| compound | space group | experiment | method | remark | result |
|---|---|---|---|---|---|
| monoclinic CoW2Cl10 | No. 9 | - | HSE | - | largest magnitude of the magnetisation integrated over one Co-centred atomic sphere 2.63 μB; largest magnitude of the magnetisation integrated over one W-centred atomic sphere 1.76 μB |
| rhombohedral Ca3PtO6 | No. 148 | - | HSE | - | largest magnitude of the magnetisation integrated over one Pt-centred atomic sphere 0.81 μB; largest magnitude of the magnetisation integrated over one O-centred atomic sphere 0.18 μB |
| monoclinic Ag2CuBr6 | No. 14 | - | HSE | - | largest magnitude of the magnetisation integrated over one Ag-centred atomic sphere 0.20 μB; largest magnitude of the magnetisation integrated over one Br-centred atomic sphere 0.19 μB |
| NdCrO4 | I41/amd | ordered moment 0.66 μB (for Cr, 2 K, powder neutron diffraction) | HSE | 4f moments left out | largest magnitude of the magnetisation integrated over one Cr-centred atomic sphere 0.76 μB |